Simulation summary

| compound | space group | system | experimental value | functional | remark | result |
|---|---|---|---|---|---|---|
| CoNi2Cu3 | P3m1 | - | - | SevenNet-0 (machine-learned potential) | - | K_0 171 GPa |
| MoSi4W | Cmmm | - | - | DFT-LDA | - | electronic density of states near the Fermi level (within about 0.4 eV) 0.136 states/eV per atom |
| (100) GeNiPd surface | Pmn21 | d_slab = 7.8 Å | - | GGA-PBE | - | calculated band gap 0.00 eV |
| InN8Sc6Y | Cmmm | neutral scandium vacancy (site 2 of 2), simulation box of 32 atoms | - | r²SCAN | doubtful: the moment doesn't fit the electron count, so bands are partly filled on this k-mesh | calculated max. energy gap near E_F 0.711 eV; calculated highest occupied to lowest unoccupied eigenvalue gap 0.000 eV |
| (101) Ba2Mg surface | I4/mcm | d_slab = 11.2 Å | - | GGA-PBEsol | - | surface energy γ 0.37 J m⁻² |
| S5Sb4Se | Cm | 2D slab, number of layers: 1 | - | PBE0@PBE | doubtful | ionization potential 6.12 eV |
| (001) tetragonal GeO2 surface | - | d_slab = 7.2 Å | - | revTPSS | doubtful: it includes the strain energy of another functional's geometry | surface energy γ 2.22 J m⁻² |
| CuAl2-type CrSb2 | - | neutral antimony vacancy, 24-atom host supercell, Cr-rich regime | - | GGA-PBEsol | - | formation energy E_f 1.52 eV |
| S4Se2Sn3 | P-1 | 2D slab, 2 monolayers | - | PBE+D3(BJ) | - | ionization potential 6.40 eV |
| orthorhombic tridymite (SiO2) | C2221 | - | volume = 15.08 Å³/atom (diffraction) | GGA-PBEsol | - | volume 15.4 Å3/atom |
| Al3Ga3N5P | P3m1 | neutral gallium vacancy (site 1 of 3), simulation box of 36 atoms | - | GGA-PBEsol | - | electronic density of states near the Fermi level (within about 0.4 eV) 0.223 states/eV per atom |
| 3R-MoS2 | R3m | 2D slab, 2 monolayers | MoS2 (2H monolayer, P63/mmc): ionisation energy = 6.02 eV (monolayer, UPS) | DFT-LDA | doubtful | ionization potential 5.49 eV |
| GaBP2 | R3m | (11-20) surface, 7.0 Å film | - | optB88-vdW | doubtful: it includes the strain energy of another functional's geometry | surface energy γ 0.79 J m⁻² |
| CSi3 | P3m1 | neutral carbon antisite on the silicon site (site 3 of 9), 36-atom host supercell, C-rich regime | - | r²SCAN | - | formation energy E_f -0.63 eV |
| (11-20) LiNbO3-type LiO3Ta surface | - | d_slab = 10.3 Å | bulk LiO3Ta (R3c): band gap = 4.7 eV | DFT-LDA | - | calculated band gap 3.31 eV |
| WMoSe4 | Pmma | - | - | r2SCAN+rVV10 | - | volume 20.7 Å3/atom |
| HfZrNiP | P21/m | (010) surface, 7.2 Å film | - | GGA-PBEsol | doubtful: it includes the strain energy of another functional's geometry | surface energy γ 2.29 J m⁻² |
| HfN2Ti | P-6m2 | neutral interstitial boron, simulation box of 36 atoms | - | DFT-LDA | - | electronic density of states near the Fermi level (within about 0.4 eV) 0.307 states/eV per atom |
| vacancy-ordered double perovskite Rb2SnBr6 | Fm-3m | - | a = 10.6 Å (J1_1 (K2PtCl6 type), diffraction) | GGA-PBEsol | - | a 10.63 Å; calculated density 4.256 g cm⁻³; mean distance to the closest neighbouring atom 2.870 Å; average distance from Br to the nearest atom 2.617 Å |
| (10-11) BaTl2 surface | P63/mmc | d_slab = 8.0 Å | - | GGA-PBEsol | - | mean distance to the closest neighbouring atom 3.227 Å; extent of the slab's atomic coordinates along the surface normal 6.507 Å; minimum interatomic distance 3.061 Å |
| In2Ga4Se3S3 | - | sheet | - | PBEsol+D3(BJ) | doubtful: it includes the strain energy of another functional's geometry | E_mix (reference: In2SeS and Ga2SeS sheets of the same type) 11.55 meV atom⁻¹ |
| STeTi | - | neutral tellurium antisite on the titanium site in a sheet, in-plane strain ε_xx = ε_yy = +3%, 36 atoms per cell | - | r2SCAN+D3(BJ)-ATM | doubtful | CBM depth below vacuum 4.93 eV |
| Al5Ti3 | Pmmm | neutral titanium vacancy (next to 10 Al and 2 Ti), simulation box of 32 atoms | - | GGA-PBEsol | - | electronic density of states near the Fermi level (within about 0.4 eV) 0.623 states/eV per atom |
| Zn2PI | R3m | - | - | SevenNet-l3i5+D3(BJ) (machine-learned potential) | - | formation enthalpy -0.40 eV per atom |
| AlCsS2 | C2/c | - | - | GGA-PBEsol | - | isotropic aggregate V_S 1.665 km s⁻¹; Debye temperature from elastic constants 177.9 K |
| LiNaO4Ta2 | P-3m1 | neutral sodium antisite on the tantalum site, 32-atom supercell at -0.8% equibiaxial strain parallel to (0001), pure elements as reservoirs | - | GGA-PBE | - | formation energy E_f 2.78 eV |
| Al2InN4Sc | Pm | - | - | GGA-PBE | - | volume 12.7 Å3/atom |
| SSb2SeTe | R3m | chlorine at the sulfur position, biaxial ε_∥ = -1.5% on (0001), doping level 1/7 | - | PET-OMat-S (machine-learned potential) | doubtful: it includes the strain energy of another functional's geometry | substitutional energy -0.67 eV |
| Hf2O8TiZr | P-42m | neutral hafnium vacancy, simulation box of 24 atoms | - | GGA-PBE | doubtful | maximum spin magnetic moment on a single atom 0.492 μB |
| SnSi2 | Cm | C substituting for Sn (site 1 of 4), 25% C | - | r²SCAN | - | a 17.13 Å; lattice constant b 3.921 Å; unit-cell parameter c 7.919 Å; mean distance between the dopant and its 4 nearest neighbours 2.172 Å; atomic volume change ΔΩ/Ω_0 -12.75 % |
| w-AlN | - | - | band gap = 6.02 eV (wurtzite, 298 K) | PBE0@PBE | - | calculated max. energy gap near E_F 6.187 eV; calculated highest occupied to lowest unoccupied eigenvalue gap 6.187 eV |
| PbCdTe2 | P1 | neutral Cd-on-Te antisite (site 1 of 6), 24-atom cell, from the pure elements | - | GGA-PBEsol | - | formation energy E_f 1.50 eV |